DFT results

formula & symmetry & system & method & remark & result & measured \\
\hline
ZrAuCu2 & Pmm2 & - & WC & - & electronic density of states near the Fermi level (within about 0.2 eV) 0.543 states/eV per atom; Fermi-surface average of v$_{F}$ 4.727 10⁵ m/s & - \\
CaLa$_{2}$Se$_{3}$ (calcium lanthanum selenide) & P-3m1, No. 164 & - & r²SCAN+SOC & - & volume per atom 27.8 Å3/atom & - \\
La$_{3}$AuS$_{6}$ (lanthanum gold sulfide) & P-1, No. 2 & ε$_{biax}$ = -3.6% in the (001) plane, all other strains zero & r2SCAN & - & calculated energy band gap 1.02 eV & - \\
Nb-Fe-Pt-Sn compound Nb$_{2}$FePtSn$_{2}$ & I-42d, No. 122 & (100) plane strained biaxially by +3% & HSE06 & - & lowest zone-centre optic mode frequency (negative when imaginary) 83.13 cm⁻¹ & - \\
ordered TiAgCuIn₀.₅Al₀.₅ & P-4m2 & - & PET-OMat-S (machine-learned potential) & - & bulk modulus 114 GPa & - \\
Mo-Cu compound MoCu$_{3}$ & P4/mmm, No. 123 & - & r2SCAN & - & electronic density of states near the Fermi level (within about 0.2 eV) 0.467 states/eV per atom; Fermi-surface average of v$_{F}$ 5.627 10⁵ m/s; Drude plasma energy ħω_p averaged over directions 6.597 eV; ω$_{p}$ (basal plane) 7.441 eV; intraband plasma energy for polarisation parallel to the c axis 4.451 eV; ρ$_{0λ}$ averaged over transport directions 8.390 10⁻¹⁶ Ω m² & - \\
B$_{2}$PAs & P-4m2, No. 115 & - & PBEsol on HSE06 bands + spin-orbit coupling & - & electron mobility along the c axis at 300 K 1007 cm² V⁻¹ s⁻¹ & - \\
CuZr$_{2}$As$_{3}$ (copper zirconium arsenide) & P-4m2, No. 115 & - & PBEsol & - & electronic density of states near the Fermi level (within about 0.2 eV) 0.405 states/eV per atom; G$_{Hill}$ 52.25 GPa; Young's modulus E in the Hill approximation 137.5 GPa; elastic stiffness constant C$_{11}$ 201.2 GPa; elastic stiffness constant C$_{12}$ 89.45 GPa; elastic stiffness constant C$_{13}$ 86.21 GPa & - \\
Al$_{2}$BaS$_{2}$Se$_{2}$ & Cccm, No. 66 & - & PBEsol & - & volume per atom 26.5 Å3/atom & - \\
Cu$_{5}$InP (copper indium phosphide) & P4/mmm, No. 123 & - & HSE12+SOC & - & calculated energy band gap 0.00 eV & - \\
PdSi2 & Fm-3m & on the lattice of PdAl2 & WC & - & electronic density of states near the Fermi level (within about 0.2 eV) 0.336 states/eV per atom; Fermi-surface average of v$_{F}$ 8.028 10⁵ m/s & - \\
Na2KPS4 & I-42m & - & LDA & - & volume per atom 23.2 Å3/atom & - \\
V$_{4}$CN$_{3}$ & P2/m, No. 10 & - & PBEsol & - & bulk modulus 344 GPa & - \\
AgKB$_{2}$O$_{4}$ & Cm, No. 8 & - & PBEsol & doubtful: the cell and its end members may not have kept one structure & ΔH$_{mix}$ relative to AgBO$_{2}$ (C2/m) and KBO$_{2}$ (C2/m) 35.05 meV per atom & - \\
ordered Ta$_{1.75}$Nb$_{0.25}$Mo & I4/mmm, No. 139 & - & PBEsol & - & bulk modulus 228 GPa & - \\
Hf2ZnN & R-3m & - & HSE06 & - & volume per atom 15.6 Å3/atom & - \\
Cs4Au2HCl & P2/m & - & HSE06 & - & volume per atom 45.2 Å3/atom & - \\
K$_{2}$SnTaO$_{6}$ (potassium tin tantalum oxide) & Fm-3m, No. 225 & - & HSE06 & - & formation energy -1.96 eV per atom & - \\
In$_{3}$PAsSb & Cm, No. 8 & - & SevenNet-0 (machine-learned potential) & - & G$_{Hill}$ 13.97 GPa; Young's modulus E in the Hill approximation 37.57 GPa; polycrystalline Poisson's ratio ν (Hill average) 0.344; Vickers hardness (empirical model) 2.110 GPa; longitudinal sound velocity v$_{l}$ (polycrystalline) 3.380 km/s; v$_{t}$ (polycrystal) 1.647 km/s & - \\
Y-Ru compound YRu & Pm-3m, No. 221 & - & HSE06 & - & volume per atom 19.4 Å3/atom & - \\
Au-Zn compound Au$_{3}$Zn & P4/mmm, No. 123 & - & LDA & - & Debye temperature from elastic wave velocities 191.1 K & - \\
Hf$_{2}$ZrN (hafnium zirconium nitride) & Immm, No. 71 & - & HSE06 & - & calculated energy band gap 0.00 eV & - \\
ZrCu2Ni2Ga & Imm2 & - & r²SCAN+rVV10 & doubtful: the cell and its end members may not have kept one structure & ΔH$_{mix}$ relative to ZrNi$_{4}$Ga (F-43m) and ZrCu$_{4}$Ga (F-43m) -20.05 meV per atom & - \\
wurtzite boron nitride & - & (11-20) plane strained biaxially by +0.5% & PBEsol & - & volume per atom 5.9 Å3/atom & unstrained BN (F-43m): volume 5.91 Å³/atom (diffraction) \\